[GGA-PBE] Mo2S2SeTe, sheet (remark: doubtful): ionization energy = 4.77 eV
[HSE06@PBE] Cs2O (R-3m), (11-20) surface, 6.4 Å film: ionization energy = 3.30 eV
[PBE+D3(BJ)] BiSrBaCl(110) (P4/mmm, no. 123), 13.2 Å thick: ionization energy = 3.25 eV
[HSE06@PBE] α-SnSe (Pnma), sheet, 1 layer: ionization energy = 4.60 eV; vs observed: SnSe (orthorhombic (GeS-type, Pnma)): ionisation energy 4.92 eV ((100) face, XPS secondary cut-off)
[PBE+D3(BJ)] ilmenite-type SnZnO3(0001) (R-3, no. 148), 9.5 Å thick: ionization energy = 6.90 eV
[GGA-PBEsol] ZrLa2BaO6(001) (P2_1/c, no. 14), 6.0 Å thick: ionization energy = 4.78 eV
[HSE] 3R-MoSSe (R3m), sheet, 2 layers (remark: doubtful): ionization energy = 4.82 eV
[PBE+rVV10L] In2SbBi(11-20) (R3m, no. 160), 9.5 Å thick: ionization energy = 4.36 eV
[DFT-LDA] Ga2AlN3 (P3m1), (11-20) surface, 9.5 Å film: ionization energy = 6.02 eV
[HSE06@PBE] ordered Hg0.5Zn0.5F2, (100) thin film, ~10 Å thick ({110} of the parent tetragonal lattice): ionization energy = 9.24 eV
[HSE06@PBE] ordered Sb2Se1.5Te1.5 (Pm, no. 6), freestanding sheet, 1 monolayer (remark: doubtful): ionization energy = 4.84 eV
[DFT-LDA] BiSb3Se3Te3 (Cm), sheet, 1 layer: ionization energy = 5.34 eV
[PBE+D3] K3Cl2Br(001) (Immm, no. 71), 20.7 Å thick: ionization energy = 5.62 eV
[DFT-LDA] Zn2HgCd2S5(11-20) (R3m, no. 160), 6.0 Å thick: ionization energy = 6.16 eV
[GGA-PBE] β-Ga2Se3(010), 12.0 Å thick: ionization energy = 5.45 eV
[r²SCAN] In3PAsSb(100) (Imm2, no. 44), 8.7 Å thick: ionization energy = 4.90 eV
[HSE06@PBE] BiOCl, freestanding sheet: ionization energy = 8.02 eV
[PBE+D3(BJ)] BiSbTe3 (R3m, no. 160), freestanding sheet, thickness of 3 layers (remark: doubtful): ionization energy = 4.79 eV
[GGA-PBEsol] AlLiS2(11-20) (P3m1, no. 156), 5.6 Å thick: ionization energy = 6.33 eV
[GGA-PBEsol] ZrTiO4 (Pc), (010) surface, 9.9 Å film: ionization energy = 7.58 eV
[GGA-PBEsol] InBiBr6, neutral antisite bismuth on the indium sublattice (Bi_{In}) in a sheet, supercell of 32 atoms at an in-plane biaxial strain of +2.4%: ionization energy = 7.17 eV
[HSE06@PBE] ordered ZnS0.5Se0.5(11-20) (R3m, no. 160), 3.9 Å thick: ionization energy = 6.68 eV
[optB88-vdW] AlIn2NSb2(11-20) (P3m1, no. 156), 6.2 Å thick: ionization energy = 4.74 eV
[PBE+D3(BJ)] ordered Cd0.5Zn0.5O(11-20) (P3m1, no. 156), 5.2 Å thick: ionization energy = 5.82 eV
[GGA-PBE] Zn2SiO4-II(110), 12.4 Å thick: ionization energy = 7.72 eV
[HSE] BiSbSeTe2, neutral antimony monovacancy (V_{Sb}) in a sheet, 35 atoms/cell (remark: doubtful): ionization energy = 5.85 eV
[DFT-LDA] Zn2CdSSe2(010) (Cm, no. 8), 6.1 Å thick: ionization energy = 6.01 eV
[HSEsol] 2H-ScCuO2 (P63/mmc), (11-20) surface, 4.8 Å film: ionization energy = 4.81 eV
[GGA-PBE] periclase (MgO), (110) surface plane, 4.5 Å thick: ionization energy = 4.45 eV; vs observed: MgO (Fm-3m): ionisation energy 6.7 eV (MIES)
[r²SCAN] LiBO2(010) (P2_1/c, no. 14), 8.7 Å thick: ionization energy = 6.72 eV
[PBE+SOC] rock-salt PbTe (Fm-3m), (001) surface, 13.1 Å film: ionization energy = 4.57 eV; vs observed: PbTe (Fm-3m): ionisation energy 5 eV (sum of gap and electron affinity)
[DFT-LDA] ordered AlSe0.5S0.5(100) (Pmn2_1, no. 31), 7.5 Å thick: ionization energy = 6.10 eV